PBEsol gives InGaAl6N8 [P3m1] (remark: without LO-TO splitting) a highest optical phonon frequency at Γ of 847 1/cm. PBEsol gives FrLuTe₂ [P6₃/mmc] (remark: without LO-TO splitting) a highest optical phonon frequency at Γ of 153 1/cm. LDA gives Rb2AuBi [Cmcm] (remark: without LO-TO splitting) a highest optical phonon frequency at Γ of 166 1/cm. PET-OMat-S (machine-learned potential) gives MgZnPb2As4 [I-4] (remark: without LO-TO splitting) a highest optical phonon frequency at Γ of 283 1/cm. HSE06 predicts that Cs₃TaTe₂Po₂ [Fmm2] (remark: without LO-TO splitting) has a highest optical phonon frequency at Γ of 220 1/cm. PET-OMAD-S (machine-learned potential) gives pseudocubic Si₃P₄ [P4̄3m] (remark: without LO-TO splitting) a highest optical phonon frequency at Γ of 495 1/cm. In experiments on Si3P4 (P-43m), the highest zone-centre phonon is 494 cm⁻¹ (nanostructure, infrared absorption). r²SCAN gives Ca₂NI [P6₃/mmc] (remark: without LO-TO splitting) a highest optical phonon frequency at Γ of 469 1/cm. EAM (force field) predicts that Ti₄MoWAl₆ [C2/m] (remark: without LO-TO splitting) has a highest optical phonon frequency at Γ of 291 1/cm. PET-OMAD-S (machine-learned potential) gives AlPS4 [I-4] (remark: without LO-TO splitting) a highest optical phonon frequency at Γ of 538 1/cm. MACE-MPA-0 (machine-learned potential) gives Ag2TlPBr6 [R-3] (remark: without LO-TO splitting) a highest optical phonon frequency at Γ of 228 1/cm. MACE-MPA-0 (machine-learned potential) gives K2AgIrCl6 [P-3m1] (-0.5% uniaxial strain along [1-100]) (remark: without LO-TO splitting) a highest optical phonon frequency at Γ of 300 1/cm. SevenNet-l3i5 (machine-learned potential) gives CuPdSn₈ [C222] (remark: without LO-TO splitting) a highest optical phonon frequency at Γ of 131 1/cm. PBEsol gives Zr₂C [P3̄1m] (remark: without LO-TO splitting) a highest optical phonon frequency at Γ of 553 1/cm. SOGGA gives Ni₃Sn [I4/mmm] ((110) plane strained biaxially by -3%) (remark: without LO-TO splitting) a highest optical phonon frequency at Γ of 283 1/cm. r²SCAN predicts that Ga₃Al₂N₃Sb₂ [R3m] (remark: without LO-TO splitting) has a highest optical phonon frequency at Γ of 758 1/cm. optPBE-vdW gives Sb₄Se₃ [R3̄m] (uniaxial strain ε = -2% along [11̄00]) (remark: without LO-TO splitting) a highest optical phonon frequency at Γ of 189 1/cm.